First-principles data

Calculations on the Sn_Al defect in GaAlO3 (R-3, No. 148) (sublattice concentration 1/8) with DFT-LDA yield a theoretical largest spacing between adjacent energy levels near the Fermi level of 2.866 eV and a theoretical HOMO-LUMO energy gap ΔE_HL of 0.000 eV. Experimentally, GaAlO3 (alloy, R-3c) has a band gap of 6.45 eV (film, XPS energy-loss onset).